Crystal, Space group, System, Theory, Atomic volume [A^3/atom], experiment
high-temperature clinoenstatite (MgSiO3), C2/c, under biaxial strain of +1.5% in the (001) plane, PW91, 11.3, unstrained MgSiO3 (Pbca): volume = 10.41 Å³/atom (diffraction)
monoclinic GaSc4InN6, C2/m, -, PBEsol, 11.2, -